First-principles data

crystal  symmetry  observed  method  volume per atom [Å^3/atom]
monoclinic Na₂(HF)₄F₂·H₂O  #5  -  r²SCAN+rVV10  9.9
monoclinic NiPt₃  #12  -  PBEsol  14.0
cubic NiO₆Pb₂W  #225  -  r²SCAN+U  12.6
hexagonal BLi₃Se₃  #176  -  PBE  25.1
hexagonal Cl₂HSc  #194  -  r²SCAN+rVV10  16.8
tetragonal H₂NaPdRb  #129  -  HSE06  19.6
rhombohedral LiTe₂Y  #166  -  r²SCAN+rVV10  28.5
monoclinic BGaS₃  #9  -  r²SCAN  17.6
SrPd2Be2  Fddd  -  PBE  17.9
cubic LuW  #221  -  r²SCAN  21.1
orthorhombic K₂MnPbS₄  #23  -  r²SCAN  26.2
monoclinic Br₂GeH₆Si  #8  -  r²SCAN+D4  17.6
tetragonal CaMnN₂  #122  -  PBEsol  12.1
tetragonal AtCsF  #139  -  r²SCAN+rVV10  34.6
CuPdO2  I4122  -  r²SCAN  11.6
CoNi₂O₄ spinel  #227  -  r²SCAN+U  9.8
tetragonal F₂Mn  #141  F2Mn (P42/mnm): volume 13.10 Å³/atom (diffraction)  r²SCAN+U+rVV10  14.7
tetragonal AcFO  #129  -  HSE06  17.9
orthorhombic GdInPt  #62  -  r²SCAN  22.2
KNaZnPb  Pmmn  -  r²SCAN+rVV10  31.1
fluorite-type Al₂Cu  -  Al2Cu (I4/mcm): volume 14.96 Å³/atom (diffraction)  r²SCAN  15.7
orthorhombic Li₃P₇  #19  -  r²SCANh  19.6
rhombohedral Rh₇Sc₂Zn₇  #166  -  r²SCAN  14.1
rhombohedral Au₃Cs₃Sb₂  #166  -  HSEsol  36.0